Calculated properties

Calculations on Sb_Pb in Br6 Ge1 Pb2 [#162] (on 1 of 6 sublattice sites) with DFT-HSE06 (remark: doubtful: the cell's symmetry or starting geometry may have kept it from a lower structure) yield a calculated largest gap near EF of 1.754 eV, a calculated occupied-unoccupied gap of 0.723 eV, a net μ_spin per cell of 1 μ_B and a maximum local spin moment of 0.505 μ_B.

With DFT-PBEsol, we obtain for Cl_Te (site 4 of 4) in Cd2 Mg1 Se1 Te2 [#156] (on 1 of 12 sublattice sites) a calculated largest gap near EF of 0.385 eV and a calculated occupied-unoccupied gap of 0.000 eV.

Calculations on Se_S (site 1 of 2) in Ga3 In3 S2 Te4 [#8] (on 1 of 6 sublattice sites) with HSE06+D3(BJ) yield a calculated largest gap near EF of 1.387 eV and a calculated occupied-unoccupied gap of 1.387 eV.

With DFT-PBEsol, we obtain for neutral V_O (site 3 of 3) in Li5 Nb1 O5 [#15] (44-atom simulation cell) a calculated largest gap near EF of 2.668 eV and a calculated occupied-unoccupied gap of 0.802 eV.

With BLYP, we obtain for In_Cd (site 2 of 3) in ordered Cd0.6Zn0.4S [#8] (on 1 of 9 sublattice sites) a calculated largest gap near EF of 1.022 eV and a calculated occupied-unoccupied gap of 0.000 eV.

With r²SCAN+D3(BJ)+SOC, we obtain for neutral V_Cd in Cd3 Se7 Zn4 [#146] (42-atom simulation cell) a calculated largest gap near EF of 1.376 eV and a calculated occupied-unoccupied gap of 0.000 eV.

With DFT-HSE06, we obtain for Ti substituting for In in BiInO3 [Pnma] (1 in 8) a calculated largest gap near EF of 2.219 eV, a calculated occupied-unoccupied gap of 2.219 eV, a net μ_spin per cell of 1 μ_B and a maximum local spin moment of 0.770 μ_B.

Calculations on Li_Si in FeSi-type RuSi [#198] (on 1 of 16 sublattice sites) with DFT-HSE06 yield a calculated largest gap near EF of 0.474 eV and a calculated occupied-unoccupied gap of 0.000 eV. Measurements on undoped RuSi (P213) find a band gap of 0.26 eV (electrical transport).

Calculations on Al1 Sb1 Te3 [#2] with DFT-HSE06 yield a calculated largest gap near EF of 0.309 eV and a calculated occupied-unoccupied gap of 0.309 eV.

With DFT-r2SCAN, we obtain for Ga substituting for Si (next to 2 Ge and 2 Si) in SnGe3Si6 [I-4m2] (1 in 30) a calculated largest gap near EF of 0.396 eV and a calculated occupied-unoccupied gap of 0.000 eV.

Calculations on In5Ga3Se8 [P3m1] with HSE06+D3(BJ) yield a calculated largest gap near EF of 1.214 eV and a calculated occupied-unoccupied gap of 1.214 eV.

With r²SCAN0, we obtain for Nb_Pb (site 1 of 2) in O4 Pb3 [#55] (on 1 of 12 sublattice sites) (remark: doubtful: the run may have ended in a false, metastable or unconverged electronic or spin state) a calculated largest gap near EF of 0.754 eV, a calculated occupied-unoccupied gap of 0.000 eV, a net μ_spin per cell of 0.000 μ_B and a maximum local spin moment of 0.000 μ_B. As measured, undoped O4 Pb3 (red lead, P42/mbc) has a band gap of 2.14 eV.

Calculations on a neutral Hf interstitial in SrHfO3 [R-3] (30-atom cell) with DFT-HSE06 yield a calculated largest gap near EF of 3.552 eV and a calculated occupied-unoccupied gap of 0.341 eV. In experiments on undoped SrHfO3 (cubic perovskite, Pm-3m), the band gap is 6.1 eV.

With PBE0, we obtain for neutral Al_As (site 2 of 3) in Al6 As5 P1 [#8] (36-atom simulation cell) (remark: doubtful: differences from other cells or methods may come from unequal k-meshes, smearings or other settings) a calculated largest gap near EF of 1.694 eV, a calculated occupied-unoccupied gap of 1.694 eV, a net μ_spin per cell of 2 μ_B and a maximum local spin moment of 0.173 μ_B.

With DFT-PBEsol, we obtain for Ge_Mg (4-fold site) in low-pressure Mg3BN3 (on 1 of 24 sublattice sites) a calculated largest gap near EF of 0.369 eV and a calculated occupied-unoccupied gap of 0.369 eV.

With DD-r²SCANH, we obtain for neutral V_Mg (site 2 of 2) in Ag1 In1 Mg2 S4 [#8] (32-atom simulation cell) (remark: doubtful) a calculated largest gap near EF of 1.187 eV, a net μ_spin per cell of 0.500 μ_B and a maximum local spin moment of 0.297 μ_B.

With B3LYP, we obtain for S_O (next to 3 Cr and 2 Mg) in CaTi2O4-type MgCr2O4 (on 1 of 24 sublattice sites) (remark: not the ground state) a calculated largest gap near EF of 3.414 eV, a calculated occupied-unoccupied gap of 3.414 eV, a net μ_spin per cell of 36 μ_B and a maximum local spin moment of 2.604 μ_B. In experiments on MgCr2O4 (Fd-3m), the band gap is 3.47 eV (nanostructure, UV-vis absorbance).

With DFT-r2SCAN, we obtain for Bi_Sn in kesterite-type Cu2ZnSnS4 (on 1 of 5 sublattice sites) a calculated largest gap near EF of 0.617 eV and a calculated occupied-unoccupied gap of 0.000 eV.

With DFT-r2SCAN, we obtain for a neutral O interstitial in La2ScAlO6 [R3] (30-atom cell) a calculated largest gap near EF of 4.303 eV and a calculated occupied-unoccupied gap of 4.303 eV.

With DFT-HSE06, we obtain for Mg_Na in double perovskite Rb2NaInF6 (on 1 of 4 sublattice sites) a calculated largest gap near EF of 7.123 eV and a calculated occupied-unoccupied gap of 0.000 eV.

With SG4, we obtain for MgMoN2 [P63/mmc] a calculated largest gap near EF of 0.741 eV and a calculated occupied-unoccupied gap of 0.741 eV.

Calculations on SrFeO6I [P312] with r²SCANh (remark: not the ground state) yield a calculated largest gap near EF of 2.611 eV, a calculated occupied-unoccupied gap of 2.611 eV and a maximum local spin moment of 4.139 μ_B.

Calculations on neutral In_i in As6 Ga1 In6 Sb1 [#1] (28-atom simulation cell) with DFT-HSE06 yield a calculated largest gap near EF of 0.538 eV and a calculated occupied-unoccupied gap of 0.000 eV.

With HSE12, we obtain for Al1 As3 Ga3 P1 [#156] a calculated largest gap near EF of 1.998 eV and a calculated occupied-unoccupied gap of 1.998 eV.